Crystal & Space group & Case & Functional & Remark & Volume [Å³/atom] & experiment \\
\hline
Mo$_{3}$V$_{3}$Si$_{2}$ & #155 & - & HSE06 & - & 13.4 & - \\
Cd$_{2}$Mg$_{2}$STe$_{3}$ & #8 & external pressure of 0.5 GPa & WC & - & 30.5 & - \\
RuMnYP$_{2}$ & #119 & - & HISS & - & 14.6 & - \\
PtSe2 & R-3m & at 1 GPa & r2SCAN+D3(BJ) & - & 21.9 & PtSe2 (P-3m1) at ambient pressure: volume = 20.18 Å³/atom (diffraction) \\
CuNi & #221 & - & mBEEF & - & 11.0 & - \\
boron monoselenide (BSe) & #42 & - & rVV10 & - & 16.8 & - \\
MgZn3Hg2S5Se & Cm & - & PET-MAD-S 1.6 (machine-learned potential) & - & 22.6 & - \\
PdFeRe & #156 & - & PBEsol & not the ground state; doubtful & 13.2 & - \\